Computed values

crystal & space group & case & method & remark & result & measured \\
\hline
TaNb2TiC4 & P2/m & neutral vacancy on the Nb sublattice (site 1 of 2), 32 atoms/cell & DFT-PBE & - & average DOS within approximately ±0.4 eV of the Fermi level 0.283 states/eV per atom & - \\
ScTaO4 & Cmmm & neutral O vacancy (next to 1 Sc and 2 Ta), 24-atom cell, from the pure elements & LAK & doubtful: it includes the strain energy of another functional's geometry & formation energy E_f 6.91 eV & - \\
RuCoNiPt2Al5 & Amm2 & - & PET-OMat-S (machine-learned potential) & - & atomic volume 13.3 Å3/atom & - \\
rutile MgF2 & - & - & PBEsol+D3 & - & ΔE_f -3.63 eV atom⁻¹ & formation enthalpy = -1124.2 kJ/mol (sellaite, 298.15 K) \\
PbSnGe2Si2 & Cm & - & DFT-PBEsol & - & atomic volume 26.1 Å3/atom & - \\
ordered Mg0.5Cd0.25Zn0.25O(11-20) surface & R3m & t_film = 4.7 Å & PBE+D3(BJ) & doubtful: it includes the strain energy of another functional's geometry & surface formation energy 2.04 J m⁻² & - \\
Pb2SSe & R-3m & (11-20) surface, 4.3 Å film & DFT-PBEsol & - & surface formation energy 0.26 J m⁻² & - \\
SnGe & Fmmm & (100) surface, 11.0 Å film & DFT-PBE & - & surface formation energy 0.37 J m⁻² & - \\
Sr2CoH6 & Fm-3m & (111) surface, 4.3 Å film & DFT (LDA) & doubtful: it includes the strain energy of another functional's geometry & surface formation energy 0.74 J m⁻² & - \\
orthorhombic ZnSiN2(1 0 0) surface & Pna21 & t_film = 13.1 Å & HSE06@PBE & - & calculated min. direct gap 3.534 eV & - \\
ordered NaZn0.75Hg0.25As & I-42m & - & DFT-PBEsol & - & atomic volume 20.8 Å3/atom & - \\
V2Tl4O7(10-10) surface & P-3m1 & t_film = 10.5 Å & DFT-r2SCAN & - & surface formation energy 0.26 J m⁻² & - \\
ordered Mg0.5Cd0.5Se0.75Te0.25(11-20) surface & P3m1 & t_film = 11.0 Å & DFT-PBE & - & surface formation energy 0.26 J m⁻² & - \\
marcasite-type FeSe2 & Pnnm & - & DFT-PBE & doubtful & lattice parameter along the a axis 4.804 Å; unit cell dimension b 5.781 Å; c lattice constant 3.600 Å; mass per unit volume 7.101 g/cm³; mean distance to the closest neighbouring atom 2.369 Å; shortest nearest-neighbor distance 2.369 Å & a = 4.8, b = 5.782, c = 3.583 Å (diffraction, on the paper's own axes), density = 7.139 g/cm³ (ferroselite, calculated from measured cell, X-ray) \\
TiP-type ZrAs & - & neutral As-on-Zr antisite, 32 atoms/cell & DFT (LDA) & - & average DOS within approximately ±0.4 eV of the Fermi level 0.377 states/eV per atom & - \\
ordered Si0.5Ge0.5C2N4 & P-43m & - & DFT-r2SCAN & doubtful: the cell and its end members may not have kept one structure & ΔH_mix relative to SiC2N4 (Pn-3m) and GeC2N4 (Pn-3m) 0.055 meV/atom & - \\
cuprostibite (Cu2Sb) & - & Pb dopant on a Sb site, site fraction 1/8 & DFT-r2SCAN & - & ΔE_sub 0.39 eV & - \\
ordered TiCl1.5IBr0.5 & Pm & - & optB88-vdW & - & magnetic moment per atom 0.00 μB/atom & - \\
Ta2Se5 & Pmmn & two-dimensional crystal, 2-layer-thick film & HSE06@PBE & - & calculated band gap 1.43 eV & - \\
rock-salt YbTe(0 0 1) surface & - & t_film = 6.2 Å & DFT-r2SCAN & - & vertical distance between the film's topmost and bottommost nuclei 3.464 Å & - \\
NbVO4 & P-421m & - & DFT-PBEsol & - & average DOS within approximately ±0.4 eV of the Fermi level 0.383 states/eV per atom; degree of spin polarisation around E_F 74.15 %; maximum spin magnetic moment on a single atom 1.276 μ_B & - \\
Al3Cu & P4/mmm & Cd dopant on an Al site (next to 12 Al), site fraction 1/24 & DFT-r2SCAN & - & lattice parameter along the a axis 2.787 Å; c lattice constant 7.624 Å; average distance from the dopant site to its 12 nearest neighbors 2.901 Å; relative variation of the volume per atom 1.480 % & - \\
Si3Ge & Imm2 & P substituting for Ge, 1 in 8 & MACE-MPA-0 (machine-learned potential) & - & ΔE_sub -0.13 eV & - \\
HfZrZn & - & (110) film, about 9 Å thick, with Cd for the outermost Zn & DFT (LDA) & - & workfunction 4.46 eV & - \\
TaAs(1 1 0) surface & I41md & t_film = 7.3 Å & PBEsol+SOC & - & workfunction 4.33 eV & - \\
tetragonal Cr2NiO4 & - & - & DFT (LDA) & - & average DOS within approximately ±0.4 eV of the Fermi level 0.564 states/eV per atom; degree of spin polarisation around E_F 93.18 %; maximum spin magnetic moment on a single atom 2.567 μ_B & Cr2NiO4 (Fddd): ordered moment = 1.83 μB (for Ni, 2 K, neutron powder diffraction) \\
Hf2PbSrSi6O18 & P312 & - & SevenNet-0 (machine-learned potential) & - & atomic volume 14.0 Å3/atom & - \\
ordered Si0.5Ge0.5(10-10) surface & R-3m & hydrogen-terminated film, 5.7 Å thick & DFT-PBE & - & ionization potential 4.94 eV & - \\
HfSiO4 & F-43m & neutral O vacancy, 24-atom cell, from the pure elements & DFT-PBE & - & formation energy E_f 5.93 eV & - \\
ordered Sc0.5Al0.5N(1 1 0) surface & P4/mmm & t_film = 19.3 Å & DFT-PBEsol & - & electron affinity χ 2.71 eV & - \\
ordered Zr0.25Ti0.75O2 & Pm & neutral vacancy on the O sublattice (site 6 of 8), 24 atoms/cell & DFT-PBEsol & - & calculated widest DOS gap near the Fermi level E_F 2.637 eV; calculated E_LUMO − E_HOMO 0.159 eV & - \\
ThSb2 & P4/nmm & - & DFT-r2SCAN & - & atomic volume 29.8 Å3/atom & volume = 28.97 Å³/atom (diffraction) \\